| compound | symmetry | system | functional | remark | result | lab value |
|---|---|---|---|---|---|---|
| BaNiSnGe2 | I4mm | (100) surface, 9.1 Å film | DFT-PBEsol | - | theoretical bandgap 0.00 eV | - |
| alpha-cesium lead bromide | - | - | DFT (r2SCAN) | - | cell volume per atom 41.8 Å3/atom | volume 40.45 Å³/atom (diffraction) |
| (101) Zr2Ir surface | I4/mcm | film 8.5 angstroms in thickness | DFT (r2SCAN) | - | mean nearest-neighbor separation 2.664 angstrom; film thickness t from the outermost nuclear positions 7.018 angstrom; shortest nearest-neighbor distance 2.634 angstrom | - |
| Mg4Al7Ge | C2 | large pair separation | DFT (r2SCAN) | doubtful | pair interaction energy E_int (negative values indicate attraction) -0.154 eV | - |
| Fe3Ni4Ga | I4/mmm | - | DFT-PBEsol | - | transverse elastic wave velocity in the polycrystal 3.158 km/s; θ_D^el 472.9 K | - |
| In3Al2GaAs3Sb3 | P31m | - | DFT (r2SCAN) | - | cell volume per atom 28.8 Å3/atom | - |
| Ti2NbMo3 | C2 | substitutional iron impurity at the molybdenum site (FeMo) (next to 6 Mo, 4 Nb and 4 Ti), 1 in every 12 substituted | hybrid DFT (HSE06) | - | ΔE_sub 1.54 eV | - |
| Mg2AlBiO6 | R3 | In substituting for Al, 1 in 4 | hybrid DFT (HSE06) | - | theoretical widest band gap in the vicinity of the Fermi level 2.961 eV; theoretical energy separation between the highest filled and lowest empty states 2.869 eV | - |
| VMo4 | C2/m | - | r2SCAN+SOC | doubtful: it includes the strain energy of another functional's geometry | formation energy -0.08 eV/atom | - |
| trinickel phosphide | P1 | substitutional oxygen impurity at the phosphorus site (OP), 1 in every 8 substituted | DFT-PBEsol | - | density of states within about 0.4 eV of the Fermi energy 0.744 states/eV per atom | - |
| TiMoMn4 | F-43m | - | rSCAN | - | density of states within about 0.4 eV of the Fermi energy 1.365 states/eV per atom | - |
| Ti3Mo2Si3 | Amm2 | - | DFT (LDA) | - | density of states within about 0.4 eV of the Fermi energy 0.765 states/eV per atom | - |
| ordered W0.25Mo0.75SeTe | Pmm2 | substitutional indium impurity at the molybdenum site (InMo) (site 3 of 3), 1 in every 6 substituted | hybrid DFT (HSE06) | doubtful: the moment doesn't fit the electron count, so bands are partly filled on this k-mesh | theoretical energy separation between the highest filled and lowest empty states 0.000 eV; total magnetic moment per cell 1.5 μB; largest local spin magnetic moment μ_spin 0.597 μB | - |
| Nb2Sn3S10 | C2/m | 2D sheet, 1L | DFT (r2SCAN) | - | ionization potential 5.84 eV | - |
| TiCr2 | Fd-3m | substitutional antimony impurity at the titanium site (SbTi), doped with 25% antimony | PBEsol+DMFT | - | long-time d-shell moment in the paramagnet (maximum over sites) 0.154 μB; maximum short-time (τ = 0) d-shell moment 1.977 μB | - |
| hexagonal yttrium indium oxide | P63cm | - | DFT (r2SCAN) | - | theoretical widest band gap in the vicinity of the Fermi level 2.611 eV; theoretical energy separation between the highest filled and lowest empty states 2.611 eV | band gap 3.8 eV (powder, diffuse reflectance edge) |
| irarsite (IrAsS) | P213 | - | DFT (LDA) | doubtful: it includes the strain energy of another functional's geometry | formation energy -0.72 eV/atom | - |
| ZnAl4As4Se | R3m | - | DFT-PBEsol | - | θ_D^el 355.8 K | - |
| BiRhBr6 | C2 | 2D sheet, 1L | TM | - | electron affinity 4.63 eV | - |
| Co | Fm-3m | (110) surface, 11.0 Å film | MACE-MPA-0 (machine-learned potential) | - | surface formation energy 2.62 J/m² | Co (Fm-3m): mean surface energy 1.95 J/m² (solid at melting point) |
| (100) MnFeHfSi2 surface | I-4m2 | film 5.5 angstroms in thickness | HLE17 | doubtful | work function 4.95 eV | - |
| K2NaAu3C6 | C2/m | - | DFT-PBEsol | - | directionally averaged hole effective mass (harmonic mean) 0.742 m0; isotropic shear modulus μ (Hill approximation) 20.14 GPa; VRH Young's modulus 51.91 GPa; highest Γ-point phonon frequency of the simulation cell 1994 cm^-1; formation energy referenced to the P4/mmm phases of NaAuC2 and KAuC2 11.84 meV/atom; ν (Hill average) 0.289 | - |
| DyTiGe | - | thin (001)-oriented layer, t ≈ 8 Å, outermost Dy atoms replaced with Er | DFT-PBEsol | - | work function 2.88 eV | - |
| Sc3Zr2Co2 | C2/m | - | DFT (r2SCAN) | - | shortest nearest-neighbor distance 2.476 angstrom | - |
| Pa | I4/mmm | - | hybrid DFT (HSE06) | - | density of states within about 0.4 eV of the Fermi energy 1.416 states/eV per atom | - |
| (110) Hf2Ti3CN4 surface | I4mm | film 8.7 angstroms in thickness | hybrid DFT (HSE06) | - | density of states within about 0.2 eV of the Fermi energy 0.239 states/eV per atom | - |
| Ta2O5 | Cmmm | - | DFT-PBEsol | - | cell parameter a 3.845 angstrom; b-axis lattice constant 13.01 angstrom; c-axis lattice parameter 3.863 angstrom | - |
| RbGdTe4 | P4/nbm | - | hybrid DFT (HSE06) | - | largest local spin magnetic moment μ_spin 6.902 μB | - |
| (110) Nb8V2Mo surface | C2/m | film 8.7 angstroms in thickness | HSE03 | - | theoretical bandgap 0.00 eV | - |
| La2Zn6Ge3 | P-62m | substitutional indium impurity at the zinc site (InZn) (7-fold site), 1 in every 18 substituted | DFT (LDA) | doubtful: it includes the strain energy of another functional's geometry | ΔE_sub 0.55 eV | - |
| (110) L21 MnCo2Al surface | - | film 6.0 angstroms in thickness | DFT-PBEsol | - | magnetization M 1.10 Bohr magnetons per atom | - |
| (10-10) Sc6FeSe2 surface | P-62m | film 6.3 angstroms in thickness | PET-OMat-S (machine-learned potential) | - | surface formation energy 0.54 J/m² | - |